First-principles data

We ran PBE on Hf2Co21B6 (space group Fm-3m) and found that its D(E) averaged from about 0.4 eV below to about 0.4 eV above EF is 1.083 states/eV per atom, its spin polarization near the Fermi level is -45.85 % and its maximum atom-resolved spin moment is 1.661 μ_B.

We ran PBEsol on Ni₂TlS₂ (space group I4/mmm, #139) and found that its D(E) averaged from about 0.2 eV below to about 0.2 eV above EF is 0.877 states/eV per atom.

We ran PET-OMat-S (machine-learned potential) on ilmenite NiTiO₃ (space group R-3, #148) (uniaxially strained by -1.2% along [1-100]) and found that its average volume per atom is 10.3 A^3/atom. In experiments on unstrained NiTiO3 (R-3), the volume is 10.11 Å³/atom (diffraction).

When Mg₃FeSi₂O₈ (space group Pmc2₁, #26) (uniaxially strained by +0.75% along [010]) is calculated with r²SCAN, the maximum atom-resolved spin moment is 3.658 μ_B, the E(ε) − E(0) is 0.440 meV atom⁻¹ and the axial stress under uniaxial loading (tensile positive) is 2.023 GPa.